Within PBE, Ga substituting for Cd (site 2 of 2) in MgCdZnS3 (P3m1) (1 in 6) is found to have an a of 4.008 Å, a length of lattice vector c of 19.80 Å and a volume change per atom of -0.093 %.
Within r²SCAN+D4, Mg (Fm-3m) is found to have a mean atomic volume of 22 Å³/atom. Experimentally, Mg (P63/mmc) has a volume of 23.24 Å³/atom (diffraction).
Within PBE, the TiTaSiGe (100) surface (Pmn2₁) (t_film = 7.0 Å) is found to have a specific surface energy of 1.6 J/m2.
Within PBE, the PtNi₂ (10-11) surface (P-3m1) (t_film = 4.3 Å) is found to have a calculated band-gap energy of 0.0 eV.